Simulation summary

## K₃AgCr₂O₈ [P-3m1]
HSE06 hybrid DFT results
calculated direct gap E_g,dir: 3.669 eV

## PdAu2Sn [Fm-3m]
PET-OMat-S (machine-learned potential) results
remark: without LO-TO splitting
maximum zone-center phonon frequency (no LO-TO splitting): 121 cm^-1

## Ba₃Pb₂O₇ [I4/mmm]
AM05 results
E_f: -1.9 eV atom⁻¹

## AgY₂Ge₂ [P4/mbm], (100) biaxial strain, ε = +2%
LDA (VWN) results
remark: doubtful: the average over energy may be far from the value at the Fermi level itself, and can even change the other way
D(E) averaged from about 0.2 eV below to about 0.2 eV above E_F: 0.511 states/eV per atom

## BeO [F-43m]
HSE06 hybrid DFT results
calculated direct gap E_g,dir: 9.320 eV
experiment: BeO (wurtzite, P63mc): band gap = 10.6 eV

## MgV₃Mn₄O₁₂ [R-3]
r2SCAN meta-GGA results
largest local spin magnetic moment μ_spin: 4.210 Bohr magnetons

## Co4B3 [C2/c]
DFT (PBEsol) results
D(E) averaged from about 0.4 eV below to about 0.4 eV above E_F: 0.919 states/eV per atom
spin polarization around the Fermi energy: -19.42 %
largest local spin magnetic moment μ_spin: 0.249 Bohr magnetons

## RuCo₂ [P-3m1]
SevenNet-l3i5 (machine-learned potential) results
atomic volume: 12 Å^3/atom

## MoGaAs [I4mm], (110) biaxial strain, ε = +0.8%
DFT-LDA results
calculated bandgap energy: 0.0 eV

## Ca₂ZnMoO₆ [I4/m]
DFT (PBEsol) results
static dielectric constant ε_0: 105

## GaAlB2N4 [Pmm2]
HSE06@PBE results
calculated direct gap E_g,dir: 3.814 eV

## Al₄P₂AsSb [Cm]
HSE06 hybrid DFT results
calculated direct gap E_g,dir: 1.472 eV

## MoCo₃Ge₄ [R3]
WC results
D(E) averaged from about 0.2 eV below to about 0.2 eV above E_F: 0.817 states/eV per atom
spin polarization around the Fermi energy: -12.54 %
largest local spin magnetic moment μ_spin: 0.231 Bohr magnetons

## CuTi₄AlSe₈ [F-43m]
PET-OMat-S (machine-learned potential) results
remark: without LO-TO splitting
maximum zone-center phonon frequency (no LO-TO splitting): 328 cm^-1

## ordered W₀.₅Mo₀.₅Te₂ [P-6m2]
PBE+D3(BJ) results
a-axis length: 3.497 Å
length of lattice vector c: 13.71 Å
volumetric mass density: 9.035 g/cm^3
average nearest-neighbor distance: 2.720 Å

## Al₃PAs₂ [Cm]
DFT (PBEsol) results
atomic volume: 22 Å^3/atom